Computed values

[HSE06@PBE] Mg4GeSiO8 [P3m1, No. 156], uniaxial strain ∥ [0001]: +1.6%, transverse dimensions constant: calculated bandgap energy = 5.8 eV
[DFT (PBE)] L12 Pt3Ag [Pm-3m]: volume = 16 Å³/atom; vs observed: volume 14.83 Å³/atom (diffraction)
[HSE06@PBE] GeSiO4 [C2, No. 5], (001) in-plane biaxial strain of -1.2%: calculated minimum direct band gap = 6.136 eV
[DFT (PBE)] Mg2Ti3FeC [Fd-3m, No. 227]: magnetization M = 0.2 μB/atom